DFT results

Experiment gives unstrained AuCu (P4/mmm) a volume of 14.39 Å³/atom (diffraction). PBEsol predicts that L10 AuCu in P4/mmm (-0.8% uniaxial strain along [110]) has a volume of 14.2 Å³ per atom.
HSE12 gives BaMn2Sn2 in I4/mmm a volume of 27.6 Å³ per atom.
r²SCAN gives Hf2RuNiBi2 in I-42d a volume of 20.8 Å³ per atom.
MACE-MPA-0 (machine-learned potential) predicts that Zn$_2$SnAs$_3$ in Cm (ordered Imm2 structure) has a volume of 25.4 Å³ per atom.
PBEsol gives Pb$_7$STe$_6$ in C2/m ((001) in-plane biaxial strain of +0.5%) a volume of 32.3 Å³ per atom.
BLYP gives TaIr$_5$ in C2/m a volume of 15.6 Å³ per atom.
HSE06+D3 gives MgAl2GeO6 in P-3m1 (-2.4% biaxial strain in the (0001) plane) a volume of 10.2 Å³ per atom.
PBEsol gives Ti2MnPt2CoAl2 in C2 (remark: not the ground state) a volume of 13.5 Å³ per atom.